PBE run on CGaGeV in P3m1 finished: density of states within about 0.2 eV of the Fermi level = 0.562 states/eV per atom, spin polarisation near the Fermi level = 5.29 %, largest spin moment on one atom = 1.163 μB
rigid-ion Morse (force field) run on SnSiO4 in P321 (remark: without LO-TO splitting) finished: highest zone-center phonon = 1046 cm-1
PBEsol run on Co3Fe3O8 in R-3m finished: formation energy = -1.15 eV/atom
PBE+D3(BJ) run on Ga3InS2Se2 in P3m1, uniaxial [1-100] strain of +3% (remark: without LO-TO splitting) finished: highest zone-center phonon = 313 cm-1
PBEsol run on CSi7 in R3, uniaxial [11-20] strain of -1% finished: density of states within about 0.2 eV of the Fermi level = 0.146 states/eV per atom, energy relative to the unstrained cell = 0.793 meV/atom, uniaxial stress, positive in tension = -1.625 GPa
PBEsol+D3 run on LiO3Cl in P21/m (remark: doubtful: it relaxed to a cell whose proportions differ from the given one's by over 8%) finished: lowest optical phonon at the zone centre (negative if imaginary) = -59.97 cm⁻¹
PBE run on NSc in P6_3/mmc finished: energy relative to the rocksalt structure = 336.8 meV/atom
PET-OMat-S (machine-learned potential) run on Co3Fe4Ni in Im-3m, uniaxial [111] strain of +2% finished: energy relative to the unstrained cell = 3.858 meV/atom, uniaxial stress, positive in tension = 5.241 GPa
PBEsol run on YCo2Pb2 in I4/mmm finished: magnetic moment = 0.26 μB/atom
PBE run on N2SnV in R-3m finished: density of states within about 0.2 eV of the Fermi level = 0.357 states/eV per atom, mean Fermi velocity = 4.621 10⁵ m/s
r2SCAN+D3(BJ) run on Mg2S2Sb in P6_3/mmc finished: theoretical band gap = 0.00 eV
HSE06 run on Cl6FeSc, isolated sheet, biaxial strain ε_∥ = +2% finished: ionization potential = 8.78 eV
LDA run on Al2MgO6Zr in P4/mmm finished: theoretical smallest direct gap = 2.660 eV
MACE-MPA-0 (machine-learned potential) run on ScIrSi3 in I4mm finished: lowest optical phonon at the zone centre (negative if imaginary) = 91.35 cm⁻¹
r2SCAN+D3(BJ)-ATM run on NbO8Sc2Ta in I-4, biaxial ε_∥ = -1%, (001) plane finished: electron effective mass = 2.49 m_e
PBE+SOC run on AuGa2 in P-3m1 finished: density of states within about 0.2 eV of the Fermi level = 0.313 states/eV per atom
PBEsol run on Co in Fm-3m, uniaxial [110] strain of -0.5% finished: density = 9.454 g/cm³, mean distance to the nearest neighbour = 2.436 Å, shortest distance from Co to its first shell of neighbours = 2.436 Å, longest distance from Co to its first shell of neighbours = 2.448 Å, mean transverse strain = 0.120 % [experiment: unstrained Co (fcc, Fm-3m): density = 8.8 g/cm³ (298 K)]
PET-OMAD-S (machine-learned potential) run on C2ScTa in R-3m, biaxial ε_∥ = -0.8%, (0001) plane (remark: without LO-TO splitting) finished: highest zone-center phonon = 719 cm-1
PBEsol run on Ruddlesden–Popper O7Ru2Sr3 in I4/mmm, uniaxial [110] strain of -4.5% finished: volume = 12.6 Å³/atom [experiment: unstrained O7Ru2Sr3 (I4/mmm): volume = 12.96 Å³/atom (diffraction)]
PET-OMat-S (machine-learned potential) run on OTeV in Pmn2_1 (remark: doubtful: it relaxed to a cell whose proportions differ from the given one's by over 8%) finished: shear modulus (Hill average) = 18.29 GPa, Young's modulus (Hill average) = 45.07 GPa
PBEsol run on AuPdZn2 in Fm-3m finished: density of states within about 0.2 eV of the Fermi level = 0.324 states/eV per atom, mean Fermi velocity = 11.05 10⁵ m/s
PBE run on Pb4S4SeSn in R3m finished: formation energy = -0.52 eV/atom
LDA run on zinc-blende CdS in F-43m, biaxial ε_∥ = +1%, (001) plane finished: volume = 24.2 Å³/atom [experiment: unstrained CdS (F-43m): volume = 24.81 Å³/atom (diffraction)]
PBE+D3(BJ) run on S3Se3Sn2V in P3m1, biaxial ε_∥ = -1%, (0001) plane finished: magnetic moment = 0.12 μB/atom
PBE run on AlCLi in P6_3/mmc finished: volume = 12.1 Å³/atom
SevenNet-0 (machine-learned potential) run on ZnSnO2 in Pm finished: volume = 15.7 Å³/atom
PBE run on AlB2-type B2V, biaxial ε_∥ = -2%, (0001) plane finished: lowest optical phonon at the zone centre (negative if imaginary) = 483.9 cm⁻¹
LDA run on F3PbRb in Pm-3m, external pressure of 2 GPa finished: lowest optical phonon at the zone centre (negative if imaginary) = -124.3 cm⁻¹
PET-OMAD-S (machine-learned potential) run on MoS3 in Imma finished: volume = 18.5 Å³/atom
PBE run on BaBrI, isolated sheet (remark: doubtful) finished: hole mass (harmonic mean over directions) = 1.398 m_e
LDA run on Ti4VCrC4 in C2/m finished: density of states within about 0.2 eV of the Fermi level = 0.570 states/eV per atom
PET-OMat-S (machine-learned potential) run on Mo3Ru4 in R-3m finished: formation energy = 0.13 eV/atom